At the r2SCAN, from the optical spectrum level, Pt2GaAl2Ge [Pnma] shows a Drude plasma frequency of 6.15 eV. At the r2SCAN+rVV10 level, NaVW2S6 [P63/mcm] (temperature: 300) shows a phonon thermal conductivity along the c axis at 300 K from r2SCAN Boltzmann transport calculations of 0.80 W/(m K). At the DFT (r2SCAN) level, the (101) surface of Ag2SiTe2Se [Cmc21] shows a surface energy per unit area of 0.2 J/m2. According to Boltzmann equation in PET-MAD, on a structure that the potential relaxed and DFT didn't, YTaRu4Sn2 [P4/mmm] (temperature: 300) (remark: without scattering by electrons) has a MLIP-BTE ⟨κ_lat⟩ at 300 K of 13.66 W/(m K), a BTE-calculated κ_latt in the direction of easiest heat flow at 300 K (ML interatomic potential) of 15.43 W/(m K), a Boltzmann-transport lattice thermal conductivity κ_l along the poorest-conducting direction at 300 K from a machine-learned force field of 10.11 W/(m K), an anisotropy factor κ_lat(max)/κ_lat(min) at T = 300 K from the BTE with MLIP force constants of 1.53, a mean phonon thermal conductivity κ_ph at 300 K for isotopically pure material (Boltzmann transport, machine-learned force field) of 15.40 W/(m K) and a κ_L along a at 300 K (MLIP, BTE) of 15.43 W/(m K). According to DFT (r2SCAN), Cu2CdSiTe2S2 [C2] has an enthalpy of formation of -0.4 eV atom⁻¹. At the r2SCAN+rVV10 level, BiInS2(10-14) [R-3m] (remark: perhaps lowered by a distortion) shows a surface energy per unit area of 0.2 J/m2. At the r2SCAN+U level, Ti2O3 (dititanium trioxide) [Pbca] shows a modulus of rigidity (G) of 83 GPa and a Young's modulus of elasticity of 219 GPa. Experimentally, Ti2O3 (R-3c) has a shear modulus of 94.5 GPa. At the hybrid DFT (HSE06) level, GaAlN2 [Pmn21] shows a calculated smallest direct gap of 4.30 eV. According to HSE06+D3, Sc2TeS2 [Immm] has a calculated band-gap energy of 1.4 eV. According to DFT-PBEsol, Cu3Pt6SiB3S14 [P2221] has a B_0 of 118 GPa. At the r2SCAN+rVV10 level, 1T-platinum disulphide shows an enthalpy of formation of -0.4 eV atom⁻¹. When it is measured, the formation enthalpy is -110.9 kJ/mol (hexagonal, 298 K). According to r2SCAN+U, CuRhO2 [R-3m] has an enthalpy of formation of -0.7 eV atom⁻¹. According to r2SCAN+U, dinickel orthosilicate spinel(111) has a surface energy per unit area of 2.0 J/m2. According to PBE0, CsSbO3 [C2/m] (remark: without LO-TO splitting) has a highest-frequency Γ mode without LO–TO splitting of 820 cm-1. At the r2SCAN+rVV10 level, W(TeO3)3(10-11) [P63] shows a surface energy per unit area of 0.6 J/m2. According to DFT (r2SCAN), LiCuAl7O14H5 [R3m] has a clamped-ion dielectric permittivity ε(∞) of 3.28, a minimum optical phonon frequency at q = 0 of -109 cm-1 and a highest Γ-point phonon frequency including LO–TO splitting of 1984 cm-1. According to DFT (r2SCAN), Ti3Mo4C7(01-12) [R-3m] has a workfunction of 4.1 eV. According to DFT (r2SCAN), yttrium zirconate pyrochlore has a modulus of rigidity (G) of 97 GPa and a Young's modulus of elasticity of 245 GPa. According to Boltzmann equation in r2SCAN+rVV10, rhombohedral diantimony triselenide [R-3m] (temperature: 300) has a mean phonon Γ/ω (r2SCAN+vdW, 300 K) of 11.3 %. According to Slack's formula on r2SCAN+U's elastic constants, BaFe2O4 [P21] has a phonon thermal conductivity at T = 300 K (Slack model) of 1.2 W/(m K). According to hybrid DFT (HSE06), WMoSi4 [P4/mmm] has a calculated band-gap energy of 0.0 eV. At the r2SCANh level, BaSrZr2SeS5 [P21/m] shows a calculated band-gap energy of 1.6 eV. According to G₀W₀@r2SCAN, Ag3Zn4Ga [P-6m2] (start: r²SCAN) has a G0W0 electron lifetime at 2 eV of 16.0 fs, a G₀W₀ IMFP for 2 eV electrons of 16.4 nm, a quasihole lifetime at 2 eV from one-shot GW of 13.5 fs, a hot-hole inelastic mean free path λ_h at 2 eV from one-shot GW of 14.0 nm and a G₀W₀ IMFP for 5 eV electrons of 4.1 nm. According to DFT (r2SCAN), ScAl3N4 [P63mc] has a magnetic moment of 0.0 Bohr magnetons per atom. At the DFT (r2SCAN) level, Zr3BeB5 [Amm2] shows a magnetic moment of 0.0 Bohr magnetons per atom. At the DFT (r2SCAN) level, Sc3AlTa4O16(1-10) [P-1] shows a surface energy per unit area of 1.2 J/m2. At the DFT (r2SCAN) level, ScHfInN [P63mc] shows a lowest principal value of ρ_e-ph at 300 K from the r2SCAN functional of 8.84 μΩ-cm, a maximum-to-minimum directional resistivity ratio from the r²SCAN functional of 19.63, a phonon contribution to the resistivity at 77 K (Ziman formula, r2SCAN meta-GGA) of 1.55 μΩ-cm, a phonon-limited (1/ρ)(dρ/dT) at T = 300 K from r2SCAN of 0.409 % per K, a Drude relaxation time at 300 K (r2SCAN) of 25.4 fs and an intraband plasma energy at the r2SCAN level of 3.86 eV. According to DFT (r2SCAN), PaMgCAs [P4/nmm] has a modulus of rigidity (G) of 41 GPa and a Young's modulus of elasticity of 105 GPa. At the DFT (r2SCAN) level, Pt2Au4Zn [I4/mmm] shows an atomic volume of 16 A^3/atom. At the Boltzmann equation in r2SCAN+rVV10, with Ag's mass set to 197 level, AgCuBeSnTe4 [I-4] (temperature: 300, mass of: Ag, mass: 197.0) shows a relative coherence contribution to the lattice thermal conductivity at 300 K (BTE, r2SCAN, one element's mass changed) of 1.65 %, a four-phonon scattering fraction for heat-carrying modes at 300 K from the Boltzmann transport equation with r2SCAN and an altered atomic mass for one element of 16.8 %, a κ-weighted median phonon MFP at 300 K with mass substitution on one element (Boltzmann transport, r2SCAN meta-GGA) of 201.6 nm, a BTE-calculated LTC along the a axis at 300 K using r2SCAN with one element assigned a different mass of 3.41 W/(m K), a b-direction κ_ph at 300 K from the Peierls–Boltzmann equation at the r²SCAN level, with one element assigned a different atomic mass of 3.41 W/(m K) and a r²SCAN Boltzmann transport lattice thermal conductivity κ_lat along c at 300 K with an artificial mass for one element of 2.86 W/(m K). At the hybrid DFT (HSE06) level, NiAs-type MgTe [P63/mmc] shows a calculated smallest direct gap of 2.73 eV. In experiments on MgTe (F-43m), the band gap is 3.6 eV. According to DFT (r2SCAN), Zr2BeB3 [P-6m2] has a mass density of 5.66 g/cm3, a decomposition energy (negative if stable) of 44 meV per atom, an atomization energy per atom of 6.45 eV atom⁻¹ and a D(E_F) of 0.27 per eV per atom.